Calculated properties

[PBEsol0] zinc-blende boron monoarsenide: computed E_gap = 2.42 eV [lab value: band gap = 1.82 eV (cubic (zinc blende), single crystal, 300 K, UV-visible absorption)]